Relaxed structures from a DFT study of S on O's site in ZrO2 (P21/c)

They can include metastable forms and reference structures, such as a clean host or a free molecule. Learned potentials proposed many of the starting structures, and made any amorphous part.

A periodic cell (O47SZr24, charge +2), relaxed in r2SCAN with forces of up to 0.34 eV/Å left:
72
Lattice="6.0144 -5.2253 -5.2696 6.0144 5.2253 -5.2696 3.4302 0 10.5104" pbc="T T T"
O 8.518 0.842 -7.072
Zr 10.205 -0.254 -6.77
Zr 7.338 2.363 -6.389
O 9.06 -1.818 -6.028
O 10.824 1.285 -5.346
O 11.434 -1.245 -5.178
O 6.196 3.888 -5.187
O 6.283 -1.328 -5.12
O 8.027 1.792 -4.435
O 8.133 -3.609 -4.193
Zr 9.962 -2.358 -4.155
Zr 9.744 2.82 -4.124
Zr 12.072 0.231 -3.763
Zr 6.919 0.206 -3.741
O 8.721 -0.765 -3.534
O 5.401 -3.948 -2.674
O 5.323 1.339 -2.744
O 10.51 1.346 -2.745
S 8.206 -3.276 -2.491
O 5.747 -1.305 -2.513
O 10.994 -1.345 -2.527
O 5.817 3.867 -2.525
O 7.691 0.904 -1.854
O 12.887 0.945 -1.921
O 2.455 0.873 -1.754
Zr 9.399 -0.208 -1.553
Zr 14.531 -0.245 -1.583
Zr 4.185 -0.169 -1.515
Zr 6.51 2.381 -1.128
Zr 6.25 -2.7 -1.026
O 3.033 -1.733 -0.783
O 8.187 3.612 -0.803
O 8.096 -1.636 -0.732
O 4.935 1.302 -0.14
O 10.089 1.258 -0.143
O 10.505 -1.305 0.088
O 5.319 -1.248 0.144
O 7.298 -3.663 0.561
O 7.306 1.69 0.742
O 12.44 1.661 0.788
Zr 8.957 -2.431 1.052
Zr 8.981 2.827 1.088
Zr 0.733 0.017 1.462
Zr 6.149 0.209 1.498
Zr 11.2 0.185 1.494
O 12.928 -0.925 1.838
O 7.747 4.282 1.837
O 7.754 -1.017 1.883
O 2.543 -0.86 1.911
O 4.688 1.3 2.449
O 9.609 -3.898 2.476
O 9.644 1.31 2.479
O 4.959 -1.368 2.75
O 10.132 -1.375 2.725
O 10.098 3.865 2.727
O 6.896 0.878 3.427
Zr 3.513 -0.277 3.722
Zr 8.551 -0.251 3.74
Zr 10.72 -2.798 4.103
Zr 5.656 2.371 4.124
Zr 5.652 -2.862 4.161
O 7.361 -1.737 4.51
O 7.312 3.51 4.465
O 9.254 -3.996 5.147
O 4.052 1.244 5.088
O 9.198 1.226 5.132
O 4.556 -1.296 5.373
O 6.35 1.698 6.065
Zr 8.089 -2.398 6.382
Zr 8.05 2.759 6.35
Zr 5.167 0.19 6.787
O 6.872 -0.902 7.102

A periodic cell (O47SZr24, charge +4), relaxed in r2SCAN with forces of up to 0.36 eV/Å left:
72
Lattice="6.0144 -5.2253 -5.2696 6.0144 5.2253 -5.2696 3.4302 0 10.5104" pbc="T T T"
O 8.558 0.88 -7.096
Zr 10.233 -0.269 -6.789
Zr 7.33 2.348 -6.39
Zr 7.319 -2.788 -6.348
O 9.069 -1.744 -5.962
O 10.785 1.249 -5.313
O 11.473 -1.28 -5.207
O 6.207 3.908 -5.189
O 6.243 -1.283 -5.116
O 8.052 1.671 -4.429
O 8.083 -3.459 -4.252
Zr 10.053 -2.515 -4.246
Zr 9.698 2.821 -4.093
Zr 12.087 0.198 -3.78
Zr 6.759 0.249 -3.733
O 8.389 -1.198 -3.299
O 5.477 -3.96 -2.652
O 5.301 1.343 -2.744
O 10.475 1.291 -2.745
O 10.917 -1.349 -2.588
O 5.848 3.874 -2.557
S 8.199 -2.604 -2.476
O 5.718 -1.318 -2.477
O 12.889 0.947 -1.969
O 7.728 0.881 -1.886
O 2.472 0.9 -1.758
Zr 14.544 -0.239 -1.588
Zr 4.153 -0.197 -1.502
Zr 9.495 -0.09 -1.494
Zr 6.569 2.4 -1.153
Zr 6.153 -2.753 -0.976
O 8.141 -1.722 -0.934
O 8.237 3.585 -0.808
O 2.997 -1.722 -0.718
O 4.979 1.265 -0.15
O 10.12 1.283 -0.111
O 10.471 -1.292 0.081
O 5.295 -1.282 0.168
O 7.312 -3.682 0.482
O 7.314 1.682 0.733
O 12.475 1.632 0.773
Zr 9.003 -2.489 1.078
Zr 8.989 2.829 1.107
Zr 0.779 0.072 1.423
Zr 6.169 0.185 1.495
Zr 11.213 0.18 1.527
O 7.78 -1.036 1.792
O 7.745 4.274 1.832
O 12.91 -0.947 1.864
O 2.559 -0.778 1.964
O 9.621 -3.903 2.473
O 4.631 1.228 2.461
O 9.646 1.302 2.491
O 10.135 -1.38 2.739
O 10.102 3.861 2.73
O 4.982 -1.423 2.753
O 6.884 0.869 3.396
Zr 8.56 -0.25 3.719
Zr 3.606 -0.314 3.76
Zr 5.657 2.374 4.107
Zr 5.713 -2.864 4.169
O 7.366 -1.728 4.502
O 7.286 3.542 4.462
O 9.23 -3.977 5.132
O 4.036 1.253 5.065
O 9.167 1.252 5.125
O 4.591 -1.295 5.38
O 6.343 1.702 6.031
Zr 8.038 2.796 6.335
Zr 8.093 -2.412 6.377
Zr 5.194 0.195 6.797
O 6.871 -0.921 7.124

A periodic cell (O47SZr24, charge +4), relaxed in r2SCAN with forces of up to 0.35 eV/Å left:
72
Lattice="6.0144 -5.2253 -5.2696 6.0144 5.2253 -5.2696 3.4302 0 10.5104" pbc="T T T"
O 8.582 0.926 -7.118
Zr 10.254 -0.222 -6.818
Zr 7.328 -2.791 -6.396
Zr 7.334 2.398 -6.408
O 9.046 -1.742 -6.125
O 10.813 1.335 -5.354
O 6.245 -1.265 -5.163
O 11.29 -1.293 -5.174
O 6.251 3.981 -5.227
O 8.044 -3.489 -4.419
O 8.014 1.838 -4.418
Zr 9.754 -2.395 -4.191
Zr 9.73 2.886 -4.164
Zr 6.89 0.23 -3.768
Zr 11.788 0.256 -3.761
O 8.642 -0.803 -3.498
O 5.291 1.36 -2.78
O 10.379 1.38 -2.729
O 5.64 -3.899 -2.644
O 10.946 -1.312 -2.566
O 5.762 -1.294 -2.546
O 5.868 3.887 -2.548
O 12.796 0.81 -1.965
O 2.458 0.884 -1.852
O 7.603 0.86 -1.772
Zr 4.17 -0.175 -1.569
Zr 9.335 -0.23 -1.552
Zr 14.581 -0.125 -1.587
Zr 6.359 2.356 -1.161
Zr 6.342 -2.635 -1.049
O 8.237 -1.92 -0.978
O 8.147 3.599 -0.878
O 2.992 -1.659 -0.763
S 7.69 5.109 -0.242
O 4.889 1.269 -0.14
O 10.066 1.278 -0.136
O 10.533 -1.256 0.049
O 5.36 -1.238 0.066
O 7.232 -3.513 0.748
O 12.445 1.691 0.743
O 7.246 1.856 0.802
Zr 9.016 -2.398 1.046
Zr 9.089 2.688 1.058
O 7.862 4.591 1.302
Zr 0.866 0.139 1.399
Zr 11.251 0.18 1.492
Zr 6.146 0.263 1.45
O 7.84 -0.846 1.681
O 13.002 -0.846 1.759
O 2.64 -0.707 1.977
O 9.606 -3.869 2.452
O 9.664 1.312 2.478
O 4.524 1.367 2.473
O 5.092 -1.396 2.647
O 9.992 3.873 2.648
O 10.129 -1.344 2.693
O 6.779 0.82 3.408
Zr 3.802 -0.184 3.651
Zr 8.542 -0.224 3.692
Zr 5.697 -2.883 4.127
Zr 5.69 2.461 4.104
O 7.415 3.5 4.281
O 7.398 -1.779 4.401
O 9.166 -3.967 5.106
O 4.164 1.292 5.103
O 9.203 1.27 5.081
O 4.573 -1.299 5.298
O 6.409 1.778 6.029
Zr 8.12 -2.382 6.331
Zr 8.119 2.819 6.295
Zr 5.213 0.244 6.741
O 6.873 -0.911 7.046

A periodic cell (O95SZr48, charge +4), relaxed in r2SCAN with forces of up to 0.20 eV/Å left:
144
Lattice="-4.2916 10.4506 -5.2504 -4.2916 -10.4506 -5.2504 -6.8758 0 10.5295" pbc="T T T"
Zr -7.776 0.09 -9.082
O -9.113 1.289 -7.907
O -8.741 -1.332 -7.788
S -6.386 2.635 -7.716
O -6.915 -4.329 -7.067
Zr -10.391 -0.248 -6.767
Zr -8.099 -2.818 -6.352
Zr -8.438 2.491 -6.229
O -6.435 3.503 -6.192
O -6.402 -1.58 -6.049
O -4.5 -9.186 -5.358
O -4.556 -3.938 -5.359
O -4.537 1.268 -5.448
O -4.495 6.524 -5.358
O -9.805 1.255 -5.311
O -9.202 -1.265 -5.152
O -7.29 1.571 -4.751
O -7.344 -3.47 -4.466
O -7.341 6.926 -4.453
Zr -5.654 -2.35 -4.158
Zr -5.602 2.779 -4.155
Zr -5.662 -7.61 -4.145
Zr -10.778 -2.391 -4.139
Zr -5.663 8.034 -4.147
Zr -8.562 -4.987 -3.747
Zr -3.534 -4.95 -3.722
Zr -8.547 0.2 -3.737
Zr -3.36 0.219 -3.732
Zr -8.543 5.442 -3.699
Zr -3.372 5.443 -3.713
O -6.843 4.246 -3.495
O -6.839 -6.08 -3.45
O -11.978 -0.875 -3.402
O -6.84 -0.9 -3.405
O -4.954 1.348 -2.78
O -10.138 -3.87 -2.73
O -4.993 -3.848 -2.732
O -10.1 1.338 -2.724
O -4.96 6.569 -2.748
O -4.589 -6.524 -2.482
O -9.627 -1.327 -2.512
O -4.482 -1.331 -2.523
O -9.649 3.879 -2.496
O -4.476 3.877 -2.531
O -7.7 0.968 -1.929
O -2.61 -4.361 -1.848
O -7.821 -4.309 -1.829
O -2.632 0.876 -1.829
O -7.765 6.089 -1.83
O -12.947 0.904 -1.724
Zr -6.158 -5.397 -1.505
Zr -11.205 -0.204 -1.528
Zr -6.046 -0.228 -1.523
Zr -6.03 5.008 -1.534
Zr -8.989 -2.8 -1.083
Zr -3.821 -2.822 -1.102
Zr -8.897 2.409 -1.144
Zr -3.815 2.397 -1.105
Zr -8.969 7.605 -1.09
O -7.255 -6.97 -0.787
O -2.09 -1.751 -0.82
O -7.27 -1.685 -0.776
O -7.21 3.509 -0.809
O -2.081 3.48 -0.801
O -7.243 8.693 -0.808
O -12.414 -1.685 -0.74
O -12.386 3.501 -0.689
O -5.386 -3.964 -0.107
O -10.575 -3.919 -0.086
O -10.487 1.278 -0.136
O -5.369 1.265 -0.121
O -10.539 6.48 -0.084
O -5.385 6.501 -0.125
O -10.076 -6.48 0.129
O -10.078 -1.256 0.13
O -4.897 -1.288 0.112
O -9.991 3.955 0.111
O -4.893 3.96 0.106
O -4.983 -6.494 0.165
O -8.207 -3.505 0.812
O -8.165 1.713 0.778
O -3.038 1.716 0.816
O -8.206 6.961 0.829
O -8.27 -8.711 0.856
O -13.38 -3.437 0.867
O -13.383 1.784 1.021
Zr -11.408 2.723 1.036
Zr -11.645 -2.388 1.133
Zr -6.466 -2.418 1.108
Zr -6.454 2.833 1.108
Zr -6.586 -7.631 1.18
Zr -9.418 -4.992 1.533
Zr -9.278 0.177 1.505
Zr -4.258 0.209 1.525
Zr -9.352 5.442 1.532
O -2.501 -0.873 1.812
O -7.667 4.329 1.835
O -7.715 -6.115 1.87
O -7.621 -0.919 1.864
O -12.854 -0.745 1.958
O -13.083 4.028 1.989
O -10.981 -3.89 2.539
O -5.824 -3.899 2.534
O -10.809 1.246 2.477
O -5.813 1.334 2.52
O -10.988 6.537 2.534
O -10.559 3.885 2.712
O -5.333 3.888 2.747
O -10.499 -6.577 2.777
O -10.447 -1.405 2.758
O -5.303 -1.361 2.752
O -10.501 9.087 2.758
O -8.638 -4.376 3.45
O -3.484 0.885 3.443
O -8.592 0.854 3.472
O -8.653 6.098 3.465
Zr -6.895 5.016 3.744
Zr -12.08 -5.44 3.75
Zr -6.907 -5.444 3.752
Zr -11.841 -0.306 3.764
Zr -6.879 -0.242 3.766
Zr -11.981 5.163 3.787
Zr -9.771 2.388 4.135
Zr -9.846 -8.009 4.177
Zr -9.784 -2.903 4.186
Zr -4.699 2.39 4.156
Zr -9.78 7.639 4.161
O -8.092 -1.772 4.477
O -8.108 3.506 4.454
O -6.264 1.264 5.161
O -10.944 -6.482 5.416
O -10.87 -1.294 5.383
O -5.766 -1.282 5.393
O -11.003 3.965 5.364
O -10.951 9.167 5.354
O -9.031 -3.631 6.084
O -9.102 1.76 6.072
Zr -7.34 -2.411 6.363
Zr -7.343 2.828 6.372
Zr -5.134 0.209 6.811
O -8.537 -0.895 7.079
O -8.537 4.352 7.088
O -6.695 1.343 7.792
Zr -7.796 -0.22 8.972

A periodic cell (O47SZr24, charge +1, atomic moments summing to 0.8 μB), relaxed in r2SCAN with forces of up to 0.14 eV/Å left:
72
Lattice="6.0144 -5.2253 -5.2696 6.0144 5.2253 -5.2696 3.4302 0 10.5104" pbc="T T T"
O 8.542 0.876 -7.101
Zr 10.225 -0.257 -6.777
Zr 7.311 -2.844 -6.389
Zr 7.343 2.368 -6.394
O 9.044 -1.757 -6.051
O 10.828 1.27 -5.351
O 11.391 -1.278 -5.155
O 6.231 3.925 -5.18
O 6.265 -1.317 -5.115
O 8.179 -3.697 -4.592
O 8.06 1.751 -4.47
Zr 9.824 -2.429 -4.153
Zr 9.75 2.821 -4.119
Zr 12.046 0.195 -3.76
Zr 6.906 0.217 -3.74
O 8.654 -0.835 -3.486
O 10.497 1.328 -2.751
O 5.33 1.359 -2.755
O 5.402 -3.915 -2.685
O 10.949 -1.368 -2.519
O 5.754 -1.296 -2.495
O 5.835 3.904 -2.522
S 8.234 -3.431 -2.219
O 2.507 0.92 -1.883
O 12.86 0.901 -1.903
O 7.706 0.955 -1.885
Zr 14.54 -0.244 -1.581
Zr 4.188 -0.165 -1.52
Zr 9.38 -0.219 -1.545
Zr 6.493 2.403 -1.127
Zr 6.246 -2.702 -1.002
O 3.027 -1.708 -0.782
O 8.185 3.612 -0.78
O 8.03 -1.507 -0.651
O 4.95 1.289 -0.155
O 10.086 1.246 -0.139
O 10.504 -1.32 0.09
O 5.304 -1.248 0.164
O 7.263 -3.618 0.644
O 7.322 1.68 0.733
O 12.431 1.662 0.787
Zr 8.955 -2.414 1.076
Zr 8.987 2.828 1.092
Zr 0.803 0.135 1.449
Zr 6.156 0.211 1.489
Zr 11.198 0.182 1.499
O 12.926 -0.923 1.829
O 7.739 4.272 1.837
O 7.749 -1.021 1.92
O 2.554 -0.899 1.924
O 4.687 1.28 2.447
O 9.608 -3.902 2.484
O 9.644 1.317 2.483
O 10.128 -1.362 2.727
O 10.106 3.872 2.72
O 4.981 -1.393 2.75
O 6.907 0.888 3.417
Zr 3.527 -0.309 3.737
Zr 8.56 -0.258 3.75
Zr 5.66 2.366 4.117
Zr 5.656 -2.88 4.16
O 7.351 -1.738 4.503
O 7.329 3.508 4.455
O 9.186 -3.98 5.136
O 4.086 1.229 5.12
O 9.208 1.244 5.128
O 4.569 -1.32 5.376
O 6.395 1.697 6.033
Zr 8.083 2.799 6.346
Zr 8.088 -2.397 6.381
Zr 5.186 0.208 6.763
O 6.883 -0.908 7.09

A periodic cell (O47SZr24, charge +3, atomic moments summing to 0.8 μB), relaxed in r2SCAN with forces of up to 0.15 eV/Å left:
72
Lattice="6.0144 -5.2253 -5.2696 6.0144 5.2253 -5.2696 3.4302 0 10.5104" pbc="T T T"
O 8.577 0.925 -7.101
Zr 10.25 -0.22 -6.786
Zr 7.313 -2.806 -6.384
Zr 7.345 2.404 -6.399
O 9.034 -1.736 -6.099
O 10.9 1.321 -5.348
O 6.251 -1.26 -5.166
O 11.291 -1.336 -5.159
O 6.256 3.962 -5.209
O 8.037 -3.492 -4.398
O 8.052 1.813 -4.435
Zr 9.749 -2.406 -4.173
Zr 9.78 2.841 -4.164
Zr 6.898 0.249 -3.771
Zr 11.922 0.121 -3.717
O 8.632 -0.823 -3.484
O 5.309 1.375 -2.76
O 5.568 -3.861 -2.704
O 10.432 1.334 -2.746
O 5.777 -1.273 -2.555
O 10.933 -1.341 -2.537
O 5.86 3.915 -2.53
O 12.834 0.9 -1.95
O 2.473 0.89 -1.828
O 7.634 0.895 -1.818
Zr 4.177 -0.168 -1.555
Zr 9.35 -0.192 -1.55
Zr 14.553 -0.198 -1.617
Zr 6.34 -2.615 -1.119
Zr 6.399 2.375 -1.137
O 8.221 -1.858 -0.934
O 8.16 3.642 -0.867
O 3.042 -1.693 -0.778
S 7.552 -5.009 -0.452
O 4.895 1.258 -0.131
O 10.064 1.293 -0.138
O 5.394 -1.255 0.073
O 10.548 -1.239 0.07
O 7.376 -3.642 0.638
O 7.279 1.749 0.734
O 12.444 1.706 0.755
Zr 9.086 -2.357 1.058
Zr 9.014 2.809 1.094
Zr 0.855 0.138 1.403
Zr 11.24 0.234 1.503
Zr 6.132 0.253 1.457
O 7.806 -0.922 1.725
O 12.975 -0.847 1.807
O 7.726 4.282 1.797
O 2.642 -0.753 1.922
O 9.622 -3.861 2.446
O 4.511 1.338 2.481
O 9.649 1.347 2.481
O 5.071 -1.405 2.663
O 10.136 -1.325 2.706
O 10.105 3.893 2.683
O 6.817 0.87 3.384
Zr 3.74 -0.22 3.663
Zr 8.548 -0.218 3.701
Zr 5.671 -2.879 4.134
Zr 5.688 2.434 4.121
O 7.372 -1.733 4.421
O 7.361 3.534 4.426
O 9.172 -3.965 5.095
O 4.15 1.287 5.098
O 9.201 1.277 5.098
O 4.563 -1.281 5.32
O 6.399 1.764 6.051
Zr 8.12 -2.38 6.317
Zr 8.1 2.84 6.334
Zr 5.215 0.232 6.757
O 6.899 -0.889 7.053

A periodic cell (O47SZr24, charge +2), relaxed in r2SCAN with forces of up to 0.39 eV/Å left:
72
Lattice="6.0144 -5.2253 -5.2696 6.0144 5.2253 -5.2696 3.4302 0 10.5104" pbc="T T T"
O 8.517 0.844 -7.066
Zr 10.207 -0.284 -6.78
Zr 7.316 -2.86 -6.354
Zr 7.345 2.368 -6.386
O 9.053 -1.8 -6.062
O 10.772 1.248 -5.33
O 11.406 -1.283 -5.176
O 6.22 3.925 -5.191
O 6.273 -1.316 -5.114
O 8.123 -3.659 -4.493
O 8.002 1.832 -4.382
Zr 9.83 -2.427 -4.167
Zr 9.717 2.866 -4.097
Zr 12.049 0.188 -3.769
Zr 6.916 0.196 -3.734
O 8.724 -0.736 -3.546
O 5.396 -3.945 -2.68
O 5.339 1.346 -2.74
O 10.484 1.345 -2.737
O 10.974 -1.366 -2.528
O 5.756 -1.324 -2.494
O 5.834 3.884 -2.534
S 8.267 -3.11 -2.174
O 12.84 0.894 -1.901
O 7.661 0.811 -1.777
O 2.495 0.881 -1.844
Zr 14.525 -0.249 -1.584
Zr 9.462 -0.139 -1.585
Zr 4.203 -0.161 -1.521
Zr 6.501 2.4 -1.118
Zr 6.144 -2.764 -1.009
O 8.228 -1.931 -0.926
O 3.051 -1.733 -0.773
O 8.2 3.597 -0.812
O 4.938 1.288 -0.133
O 10.089 1.276 -0.139
O 10.46 -1.286 0.087
O 5.33 -1.254 0.153
O 7.232 -3.601 0.638
O 7.295 1.725 0.762
O 12.422 1.684 0.796
Zr 8.989 -2.477 1.126
Zr 8.99 2.83 1.089
Zr 0.768 0.113 1.425
Zr 6.136 0.231 1.491
Zr 11.197 0.182 1.5
O 7.794 -0.971 1.762
O 12.925 -0.922 1.819
O 7.757 4.305 1.813
O 2.557 -0.79 1.945
O 9.613 -3.916 2.5
O 4.65 1.287 2.475
O 9.642 1.313 2.479
O 10.127 -1.386 2.735
O 10.105 3.858 2.724
O 4.963 -1.37 2.755
O 6.891 0.867 3.413
Zr 8.575 -0.244 3.721
Zr 3.531 -0.261 3.76
Zr 5.663 2.37 4.127
Zr 5.668 -2.853 4.162
O 7.374 -1.741 4.463
O 7.328 3.494 4.452
O 9.162 -3.987 5.133
O 4.075 1.244 5.147
O 9.209 1.231 5.12
O 4.57 -1.296 5.371
O 6.383 1.704 6.048
Zr 8.095 -2.399 6.367
Zr 8.085 2.782 6.352
Zr 5.202 0.193 6.781
O 6.9 -0.904 7.085

A periodic cell (O47SZr24, charge +5, atomic moments summing to 0.8 μB), relaxed in r2SCAN with forces of up to 0.50 eV/Å left:
72
Lattice="6.0144 -5.2253 -5.2696 6.0144 5.2253 -5.2696 3.4302 0 10.5104" pbc="T T T"
O 8.562 0.883 -7.103
Zr 10.227 -0.271 -6.807
Zr 7.304 -2.774 -6.382
Zr 7.33 2.348 -6.392
O 9.07 -1.751 -5.947
O 10.77 1.239 -5.295
O 11.512 -1.263 -5.238
O 6.195 3.887 -5.195
O 6.263 -1.289 -5.12
O 8.047 1.677 -4.416
Zr 10.141 -2.46 -4.304
O 8.044 -3.394 -4.12
Zr 9.69 2.83 -4.081
Zr 12.1 0.215 -3.758
Zr 6.761 0.246 -3.749
O 8.465 -1.234 -3.305
O 5.312 1.321 -2.748
O 10.484 1.319 -2.727
O 5.489 -3.979 -2.632
S 8.087 -2.609 -2.57
O 10.937 -1.324 -2.606
O 5.838 3.847 -2.569
O 5.75 -1.347 -2.485
O 12.906 0.972 -1.971
O 7.727 0.829 -1.885
O 2.48 0.903 -1.731
Zr 14.544 -0.238 -1.582
Zr 4.152 -0.208 -1.509
Zr 9.515 -0.086 -1.489
Zr 6.593 2.373 -1.166
O 8.225 -1.793 -1.024
Zr 6.115 -2.774 -0.941
O 8.248 3.557 -0.827
O 2.999 -1.728 -0.713
O 4.978 1.26 -0.145
O 10.124 1.284 -0.101
O 10.472 -1.293 0.081
O 5.293 -1.284 0.168
O 7.308 -3.663 0.481
O 7.29 1.697 0.741
O 12.493 1.618 0.759
Zr 9.001 -2.488 1.075
Zr 8.986 2.825 1.113
Zr 0.76 0.015 1.434
Zr 6.143 0.191 1.515
Zr 11.214 0.188 1.524
O 7.768 -1.008 1.752
O 7.756 4.29 1.828
O 12.894 -0.969 1.874
O 2.557 -0.756 1.958
O 9.629 -3.892 2.479
O 4.54 1.308 2.489
O 9.641 1.304 2.494
O 10.111 -1.374 2.731
O 10.102 3.863 2.735
O 4.978 -1.385 2.757
O 6.842 0.868 3.389
Zr 8.543 -0.235 3.71
Zr 3.597 -0.308 3.782
Zr 5.645 2.389 4.127
Zr 5.709 -2.848 4.175
O 7.375 -1.721 4.501
O 7.276 3.549 4.465
O 9.276 -3.98 5.144
O 4.035 1.245 5.095
O 9.162 1.242 5.122
O 4.589 -1.297 5.388
O 6.345 1.686 6.029
Zr 8.028 2.777 6.331
Zr 8.098 -2.421 6.368
Zr 5.191 0.186 6.806
O 6.882 -0.929 7.132

A periodic cell (O47SZr24, charge +4), relaxed in r2SCAN with forces of up to 0.32 eV/Å left:
72
Lattice="6.0144 -5.2253 -5.2696 6.0144 5.2253 -5.2696 3.4302 0 10.5104" pbc="T T T"
O 8.477 0.788 -7.062
Zr 10.156 -0.317 -6.793
Zr 7.341 2.35 -6.387
O 9.046 -1.89 -5.989
O 10.722 1.23 -5.309
O 6.309 -1.321 -5.156
O 11.466 -1.25 -5.225
O 6.202 3.89 -5.191
O 7.975 1.84 -4.347
Zr 10.024 -2.333 -4.166
Zr 9.696 2.85 -4.101
Zr 12.108 0.22 -3.777
Zr 6.939 0.154 -3.742
O 8.039 -3.314 -3.622
O 8.792 -0.744 -3.564
O 5.32 -3.989 -2.681
O 5.353 1.304 -2.736
O 10.515 1.347 -2.729
O 11.065 -1.33 -2.566
O 5.816 3.847 -2.55
O 5.773 -1.373 -2.528
S 8.13 -3.498 -2.044
O 12.906 0.922 -1.94
O 7.652 0.719 -1.744
O 2.442 0.837 -1.715
Zr 14.55 -0.259 -1.588
Zr 9.49 -0.132 -1.629
Zr 4.193 -0.159 -1.528
O 8.304 -2.105 -1.279
Zr 6.538 2.353 -1.135
Zr 6.008 -2.785 -1.017
O 8.258 3.524 -0.874
O 3.077 -1.796 -0.795
O 4.921 1.3 -0.12
O 10.116 1.262 -0.143
O 10.41 -1.31 0.036
O 5.305 -1.232 0.141
O 7.229 -3.555 0.538
O 12.481 1.628 0.767
O 7.26 1.756 0.778
Zr 8.977 -2.495 1.075
Zr 8.995 2.803 1.084
Zr 0.709 -0.001 1.474
Zr 6.117 0.228 1.489
Zr 11.196 0.177 1.474
O 7.791 -0.952 1.672
O 12.889 -0.986 1.839
O 7.814 4.346 1.774
O 2.567 -0.717 1.901
O 9.609 -3.889 2.476
O 9.638 1.305 2.467
O 4.591 1.361 2.495
O 5.002 -1.382 2.725
O 10.098 -1.383 2.674
O 10.111 3.848 2.734
O 6.838 0.829 3.418
Zr 8.549 -0.222 3.694
Zr 3.623 -0.335 3.779
Zr 10.704 -2.771 4.044
Zr 5.66 2.374 4.143
Zr 5.703 -2.872 4.161
O 7.416 -1.767 4.444
O 7.326 3.491 4.442
O 4.069 1.201 5.15
O 9.196 1.207 5.116
O 9.359 -3.988 5.16
O 4.617 -1.33 5.387
O 6.354 1.693 6.069
Zr 8.116 -2.406 6.347
Zr 8.072 2.722 6.341
Zr 5.199 0.16 6.807
O 6.913 -0.902 7.087

A periodic cell (O95SZr48, charge +4), relaxed in r2SCAN with forces of up to 0.15 eV/Å left:
144
Lattice="-4.2916 10.4506 -5.2504 -4.2916 -10.4506 -5.2504 -6.8758 0 10.5295" pbc="T T T"
Zr -7.85 0.025 -9.025
O -9.248 1.29 -7.93
O -8.768 -1.338 -7.777
S -6.457 1.752 -7.267
O -6.95 -4.338 -7.058
Zr -10.439 -0.256 -6.764
O -6.292 3.137 -6.506
Zr -8.105 -2.819 -6.331
Zr -8.57 2.467 -6.239
O -6.387 -1.612 -6.065
O -4.534 -3.954 -5.356
O -4.513 6.513 -5.379
O -4.357 -9.169 -5.327
O -9.864 1.237 -5.287
O -4.51 1.237 -5.349
O -9.208 -1.253 -5.147
O -7.376 1.692 -4.658
O -7.346 -3.455 -4.447
Zr -5.638 -7.587 -4.15
Zr -5.694 8.002 -4.17
Zr -10.782 -2.362 -4.126
Zr -5.62 -2.379 -4.136
Zr -5.614 2.767 -4.107
Zr -8.561 -4.98 -3.739
Zr -3.366 -5.014 -3.727
Zr -8.552 0.207 -3.708
Zr -3.359 0.228 -3.707
Zr -8.57 5.459 -3.691
Zr -3.412 5.451 -3.74
O -6.817 -6.059 -3.461
O -6.835 4.298 -3.544
O -6.816 -0.866 -3.43
O -11.972 -0.825 -3.408
O -4.951 -3.862 -2.728
O -10.125 -3.844 -2.726
O -10.118 1.367 -2.702
O -4.956 1.366 -2.735
O -4.981 6.577 -2.749
O -4.544 -6.562 -2.504
O -9.638 -1.301 -2.501
O -4.483 -1.323 -2.513
O -9.675 3.9 -2.484
O -4.488 3.885 -2.528
O -7.738 0.947 -1.878
O -7.825 -4.315 -1.805
O -2.626 0.881 -1.796
O -7.791 6.092 -1.815
O -2.675 -4.488 -1.727
O -12.993 0.895 -1.682
Zr -6.131 -5.364 -1.529
Zr -11.225 -0.16 -1.496
Zr -6.054 -0.216 -1.514
Zr -6.048 5.024 -1.533
Zr -8.996 -2.774 -1.08
Zr -3.841 -2.83 -1.109
Zr -8.94 2.418 -1.118
Zr -3.81 2.417 -1.087
Zr -8.997 7.62 -1.092
O -2.086 -1.781 -0.866
O -7.205 -6.997 -0.814
O -7.263 -1.696 -0.794
O -7.216 3.506 -0.834
O -2.048 3.48 -0.817
O -7.255 8.683 -0.808
O -12.418 -1.681 -0.748
O -12.408 3.41 -0.708
O -10.585 -3.889 -0.085
O -5.418 -3.941 -0.099
O -10.548 1.33 -0.088
O -5.37 1.281 -0.11
O -10.554 6.508 -0.079
O -5.392 6.508 -0.116
O -10.064 -6.441 0.113
O -4.906 -1.271 0.11
O -10.086 -1.215 0.13
O -10.003 4.009 0.115
O -4.893 3.974 0.104
O -4.988 -6.456 0.174
O -8.235 -3.457 0.839
O -3.106 -3.479 0.821
O -3.03 1.736 0.823
O -8.193 1.762 0.8
O -8.218 7.01 0.838
O -8.303 -8.653 0.89
O -13.412 -3.404 0.887
Zr -11.662 -2.363 1.123
Zr -6.486 -2.383 1.115
Zr -11.443 2.927 1.125
Zr -6.463 2.854 1.102
Zr -6.606 -7.6 1.202
Zr -9.434 -4.95 1.529
Zr -9.335 0.242 1.518
Zr -4.265 0.225 1.519
Zr -9.338 5.489 1.54
O -13.421 1.94 1.697
O -12.699 4.487 1.747
O -2.508 -0.868 1.796
O -7.64 -0.849 1.825
O -7.638 4.386 1.813
O -7.736 -6.078 1.876
O -12.875 -0.708 1.92
O -10.996 -3.853 2.538
O -5.861 -3.885 2.547
O -10.863 1.386 2.519
O -5.823 1.364 2.514
O -10.963 6.588 2.551
O -10.529 -6.535 2.727
O -10.455 -1.361 2.746
O -5.325 -1.345 2.744
O -10.425 3.916 2.749
O -5.323 3.905 2.742
O -10.495 9.12 2.766
O -8.684 -4.395 3.505
O -8.636 0.861 3.486
O -3.531 0.863 3.464
O -8.634 6.128 3.474
Zr -12.099 -5.393 3.747
Zr -6.894 -0.207 3.749
Zr -6.89 5.043 3.736
Zr -11.998 5.122 3.666
Zr -6.936 -5.428 3.769
Zr -11.844 -0.311 3.801
Zr -9.891 -7.949 4.063
Zr -9.795 -2.86 4.199
Zr -9.782 2.408 4.176
Zr -4.699 2.417 4.154
Zr -9.804 7.64 4.17
O -8.098 3.518 4.441
O -8.079 -1.756 4.451
O -6.272 1.292 5.15
O -11.088 3.957 5.35
O -10.887 -6.498 5.394
O -10.865 -1.296 5.41
O -5.762 -1.248 5.383
O -10.987 9.164 5.357
O -9.098 -3.44 6.148
O -9.102 1.794 6.106
Zr -7.357 2.862 6.346
Zr -7.338 -2.375 6.364
Zr -5.138 0.221 6.808
O -8.499 -0.824 7.072
O -8.554 4.396 7.06
O -6.712 1.379 7.778
Zr -7.79 -0.209 8.977
